CsB3O5 (cesium triborate) in #19; r2SCAN; volume 13.7 Å³/atom [lab value: volume = 13.35 Å³/atom (diffraction)]
LaCeO2Br2 in #99; r2SCAN+rVV10; volume 20.9 Å³/atom
Rb2Ag2PaTe4 in #12; r2SCAN+rVV10; nearest neighbours (Ag–Te) 2.83 Å; nearest neighbours (Pa–Te) 3.09 Å; nearest neighbours (Rb–Te) 3.61 Å
Ba4Bi6Se13 in P21/m; r2SCAN+rVV10; nearest neighbours (Bi–Se) 2.72 Å; nearest neighbours (Ba–Se) 3.13 Å
PrErCu2O2S2 in P4mm; r2SCAN; hole mass (in the ab plane) 0.96 m_e; hole mass (along c) 4.2 m_e
ScPtAl in #62; r2SCAN; absorption of a small sphere in water (400 to 700 nm) 18 μm²/μm³; absorption of a small sphere in water (700 to 1350 nm) 5.7 μm²/μm³
Hf3Nb2Sn3 in #193; r2SCAN; permittivity at 633 nm (ε1) 4.3; permittivity at 633 nm (ε2) 26
Tl3NbBr2F6 in #164; r2SCAN; hole mass (in the ab plane) 0.63 m_e; hole mass (along c) 0.33 m_e
Rb3Ce2ZrS6 in #12; r2SCAN+rVV10; plasma frequency 0.60 eV; rms Fermi velocity 1.20 ×10⁵ m/s; resistivity times mean free path 179 ×10⁻¹⁶ Ω m²; lowest plasma frequency 0.52 eV; highest plasma frequency 0.64 eV; resistivity times mean free path along best axis 155 ×10⁻¹⁶ Ω m²
CrSbS2 in #166; r2SCAN; shear modulus 25.7 GPa; Young's modulus 69.5 GPa; Poisson ratio 0.35; density 4.70 g/cm³; hydrostatic bulk modulus 75.6 GPa; universal anisotropy index 4.4
Li3Pm2YTe6 in C2/m; r2SCAN+rVV10; volume 29.3 Å³/atom
C6H9NO5S in #4; r2SCAN + SOC; valence spin splitting 0.00 meV; conduction spin splitting 0.00 meV